SnC6P2H18Cl4 (P21/c): theory against experiment

Volume
- lab: 11.98 Å³/atom (188 K, diffraction)
- calculated, r2SCAN+rVV10: 11.58 Å³/atom
- calculated, r2SCAN: 12.48 Å³/atom